Relaxed structures from a DFT study of interstitial W in TiO2 (P42/mnm)

They can include metastable forms and reference structures, such as a clean host or a free molecule. Learned potentials proposed many of the starting structures, and made any amorphous part.

A periodic cell (O52Ti26W, charge +3, atomic moments summing to 0.9 μB), relaxed in r2SCAN with forces of up to 0.31 eV/Å left:
79
Lattice="9.1927 0 -2.9531 0 4.5963 -8.8593 4.5963 9.1927 0" pbc="T T T"
Ti 6.851 7.079 -10.38
O 10.045 8.364 -10.36
Ti 11.454 11.347 -10.393
O 8.207 10.096 -10.335
O 10.15 12.973 -10.252
O 8.1 5.388 -10.209
Ti 9.483 4.534 -8.867
Ti 6.796 4.604 -8.866
W 4.311 4.724 -8.856
O 10.544 6.054 -8.87
O 5.752 6.246 -8.867
O 3.163 7.784 -8.885
O 7.79 7.796 -8.857
Ti 4.531 9.196 -8.859
Ti 9.131 9.23 -8.871
O 10.517 10.619 -8.865
O 12.51 12.237 -8.86
O 7.784 12.389 -8.861
O 1.286 6.058 -8.84
O 5.944 10.615 -8.85
O 0.933 3.731 -7.453
O 5.553 3.772 -7.475
O 8.091 5.387 -7.51
O 3.595 5.496 -7.352
Ti 2.174 7.029 -7.424
Ti 11.489 6.955 -7.389
O 10.079 8.344 -7.395
O 5.491 8.381 -7.363
O 3.625 10.048 -7.395
O 12.816 10.027 -7.352
O 8.239 10.078 -7.378
Ti 11.477 11.348 -7.355
Ti 6.857 7.07 -7.315
Ti 6.834 11.427 -7.335
O 3.199 3.189 -5.924
O 7.752 3.187 -5.925
Ti 9.067 4.612 -5.938
O 5.943 6.045 -5.931
O 10.504 6.043 -5.944
O 3.172 7.803 -5.927
O 7.788 7.82 -5.882
Ti 4.555 9.187 -5.877
Ti 9.187 9.196 -5.935
O 5.932 10.647 -5.878
O 10.521 10.614 -5.883
Ti 4.646 4.625 -5.822
O 9.999 3.743 -4.461
O 3.653 5.498 -4.462
O 8.213 5.528 -4.459
Ti 11.43 6.889 -4.499
Ti 2.366 2.314 -4.423
Ti 6.854 2.295 -4.428
O 0.938 3.739 -4.371
O 5.464 3.727 -4.409
Ti 6.853 6.939 -4.378
O 5.479 8.322 -4.433
O 10.068 8.308 -4.429
O 8.273 10.095 -4.41
O 12.835 10.101 -4.439
O 1.349 1.415 -2.965
O 7.771 3.22 -2.981
Ti 9.085 4.698 -2.977
O 10.5 6.012 -2.989
O 5.917 6.056 -2.955
O 3.179 7.772 -2.955
Ti 9.2 9.198 -3.018
O 5.946 1.444 -2.926
O 3.163 3.208 -2.924
Ti 4.475 4.617 -2.931
O 7.778 7.801 -2.927
O 12.339 7.78 -2.944
Ti 4.618 9.208 -2.928
Ti 13.628 9.178 -2.95
O 3.583 0.908 -1.504
Ti 2.087 2.372 -1.474
O 5.485 3.803 -1.505
O 3.624 5.505 -1.461
Ti 6.772 6.881 -1.48
O 5.446 8.322 -1.433
